Simulation summary

bcc iron [Im-3m] by LDA (VWN) => net magnetic moment 2.08 μB per atom [experiment: saturation moment per atom 2.22 μB (magnetization)]
FeMnPtNi [P2/m] by PBEsol (remark: not the ground state) => density of states within about 0.2 eV of the Fermi level 1.346 states/eV per atom, mean Fermi velocity 2.534 10⁵ m/s, largest spin moment on one atom 2.402 μB
Cs2LiGaH4F2 [C2/m], +1% uniaxial deformation along [001] by HSE06@PBE => calculated smallest direct gap 3.592 eV
HfNbTi2O8 [Pm], shear strain of +1.2% between the [100] and [010] directions by RPBE (remark: doubtful) => density of states within about 0.4 eV of the Fermi level 0.325 states/eV per atom, spin polarisation near the Fermi level 44.43 %